Crystal	Space group	Case	experiment	Functional	Remark	Volume [Å³/atom]
TaRuCu2	Pmmn	-	-	r²SCAN	-	14
Co15AgSn4	P4/mmm	-	-	HISS	doubtful	15
Mn5Mo2	I4/mmm	-	-	PET-OMat-S (machine-learned potential)	-	13
In2AlAsN4	Pm	-	-	PET-MAD-S 1.6 (machine-learned potential)	-	14
Cd3SiS2F6	P-3m1	-	-	r2SCAN+D3(BJ)	-	16
Mg2MnPN4	Fmm2	-	-	r²SCAN	-	11
WMo3S7Te	P3m1	-	-	rev-vdW-DF2	-	19
CaRuO4	I41/amd	-	-	PBEsol	-	15
Sc6Sn2As	P-62m	-	-	HSE06	-	22
SnSiO3	R3m	-	-	r²SCAN	-	10
Zr6VSb2	P-62m	-	-	PBEsol	-	21
TaNb3As2Sb2	Cm	-	-	PET-MAD-S 1.6 (machine-learned potential)	-	19
Mg2Y2Rh4SnSi3	C2/m	P-1 order with 46% unlike pairs	-	PBEsol	-	17
L12 VPd3	-	+0.5% biaxial strain in the (001) plane	unstrained VPd3 (I4/mmm): volume 14.34 Å³/atom (diffraction)	PBEsol	-	14
GaSe	I4/mmm	-	GaSe (P63/mmc): volume 24.24 Å³/atom (diffraction)	MS0	-	20
SiTe2	Pa-3	-1.6% uniaxial strain along [111]	-	PET-OMAD-S (machine-learned potential)	-	25